DFT results

Within DFT (PBE), In2ScGaO6 [R3] (-0.8% uniaxial strain along [11-20]) is found to have a volume per atom of 12.0 Å3/atom. Within DFT (PBEsol), In2CuSn [C2/m, No. 12] (under 2 GPa pressure) is found to have a volume per atom of 21.1 Å3/atom. Within r2SCAN+D3(BJ), Sb2Te3 [R-3m] (-2% biaxial strain in the (0001) plane) is found to have a volume per atom of 32.1 Å3/atom. Measurements on unstrained Sb2Te3 (R-3m) find a volume of 31.24 Å³/atom (diffraction). Within PBE+U, RbInNi2F10 [Pmma] is found to have a volume per atom of 13.4 Å3/atom.